Simulation summary

compound  symmetry  case  measured  theory  remark  result
ordered MgS0.5Te0.5  P3m1  -  -  DFT (LDA)  -  calculated band gap 1.35 eV
ZnSnP2  P-4m2  -  ZnSnP2 (I-42d): band gap = 1.45 eV (298 K)  DFT-PBEsol  -  calculated band gap 0.50 eV
Mg2PbSeS2  C2/m  -  -  DFT-r2SCAN  -  calculated band gap 1.46 eV
ordered Al0.5In0.5P0.25As0.75  C2/m  -  -  DFT-r2SCAN  without LO-TO splitting  highest zone-center phonon 255 cm⁻¹
NbAu4  Fmmm  -  -  DFT-PBEsol  doubtful: it relaxed to a cell whose proportions differ from the given one's by over 8%  calculated band gap 0.00 eV
V6NiPt  Pm-3  in the Ta6NiPt lattice  -  LAK  -  density of states within about 0.2 eV of the Fermi level 1.550 states/eV per atom
SnO2  Pbca  (001) in-plane biaxial strain of +1%  -  optPBE-vdW  -  energy relative to the unstrained cell 1.849 meV/atom; mean in-plane stress, positive in tension 2.640 GPa
SrRh2Sb2  P3221  -  -  PET-MAD-S 1.6 (machine-learned potential)  -  lowest optical phonon at the zone centre (negative if imaginary) 26.67 cm⁻¹
RuGe  Pnma  in the NiGe lattice  -  OFR2  -  density of states within about 0.4 eV of the Fermi level 0.793 states/eV per atom
CaSnSSe  Pmm2  in the SrSnSSe lattice  -  DFT-r2SCAN  -  calculated band gap 0.57 eV
ZrPt2S5Se  Cm  -  -  SCAN+rVV10  -  formation energy -0.90 eV per atom
L10 AuCu  -  -  volume = 14.39 Å³/atom (diffraction)  DFT-HSE06  -  volume 14.8 Å³ per atom
Si7C  Amm2  (010) in-plane biaxial strain of -1%  -  GFN1-xTB (tight binding)  -  density of states within about 0.2 eV of the Fermi level 0.156 states/eV per atom; energy relative to the unstrained cell 2.035 meV/atom; mean in-plane stress, positive in tension -1.573 GPa
MgPd2Cu  Fm-3m  -  -  DFT-PBEsol  -  formation energy -0.46 eV per atom
ordered HfGe0.25Sn0.75  P-43m  -  -  r2SCAN+rVV10  -  formation energy 0.63 eV per atom
Ba2Zn2AsSbF2  P4mm  uniaxial strain ∥ [100]: -1%  -  DFT (LDA)  -  energy relative to the unstrained cell 0.410 meV/atom; uniaxial stress, positive in tension -0.750 GPa